First-principles data

compound & space group & method & remark & result & experiment \\
\hline
rhombohedral Pb$_7$C$_3$Ge$_4$ & R3m, No. 160 & PET-MAD-S 1.6 (machine-learned potential) & - & shear modulus (Hill average) 23.76 GPa; Young's modulus (Hill average) 62.18 GPa; elastic constant C11 84.63 GPa; elastic constant C12 33.89 GPa; elastic constant C13 38.03 GPa; elastic constant C33 99.86 GPa & - \\
tetragonal MnCo$_7$ & P4/mmm, No. 123 & PET-OMat-S (machine-learned potential) & - & shear modulus (Hill average) 81.52 GPa; Young's modulus (Hill average) 199.0 GPa; elastic constant C11 179.7 GPa; elastic constant C12 97.53 GPa; elastic constant C13 85.06 GPa; elastic constant C33 175.1 GPa & - \\
trigonal Ti$_2$NbAlC$_2$ & P3m1, No. 156 & SevenNet-0 (machine-learned potential) & - & shear modulus (Hill average) 74.01 GPa; Young's modulus (Hill average) 193.5 GPa; elastic constant C11 282.1 GPa; elastic constant C12 125.4 GPa; elastic constant C13 111.6 GPa; elastic constant C33 250.2 GPa & - \\
tetragonal MnHgTe$_2$ & P$\bar{4}$m2, No. 115 & MACE-MPA-0 (machine-learned potential) & not the ground state & shear modulus (Hill average) 13.36 GPa; Young's modulus (Hill average) 36.08 GPa; elastic constant C11 63.09 GPa; elastic constant C12 22.66 GPa; elastic constant C13 34.32 GPa; elastic constant C33 52.69 GPa & - \\
rock-salt SnTe & Fm-3m & GGA-PBEsol & - & shear modulus (Hill average) 30.96 GPa; Young's modulus (Hill average) 76.23 GPa; elastic constant C11 137.6 GPa; elastic constant C12 2.08 GPa; elastic constant C44 17.20 GPa; Poisson's ratio (Hill average) 0.231 & shear modulus = 20.8 GPa (isotropic average of measured elastic constants), Young's modulus = 51.2 GPa (ultrasonic pulse echo), C11 = 109.3 GPa (298 K), C12 = 7.5 GPa (298 K), C44 = 9.7 GPa (rock salt, 293 K), Poisson's ratio = 0.267 (isotropic average of measured elastic constants) \\
D03-ordered Fe$_3$Al & - & GGA-PBE & doubtful & shear modulus (Hill average) 59.59 GPa; Young's modulus (Hill average) 159.9 GPa; elastic constant C11 185.8 GPa; Poisson's ratio (Hill average) 0.342 & Young's modulus = 140 GPa (DO3, listed for Cr-containing Fe3Al (about 5% Cr, minor Mo, Nb, Zr, B)), C11 = 171 GPa (298 K) \\
trigonal InGaAlN$_3$ & P3m1, No. 156 & GGA-PBE & - & shear modulus (Hill average) 81.32 GPa; Young's modulus (Hill average) 207.7 GPa; elastic constant C11 282.1 GPa; elastic constant C12 94.07 GPa; elastic constant C13 76.59 GPa & - \\
rhombohedral MgSnN$_2$ & R3m, No. 160 & PET-OMAD-S+D3(BJ) (machine-learned potential) & - & shear modulus (Hill average) 56.27 GPa; Young's modulus (Hill average) 147.0 GPa; elastic constant C11 229.2 GPa; elastic constant C12 92.89 GPa; elastic constant C13 66.24 GPa; elastic constant C33 232.4 GPa & - \\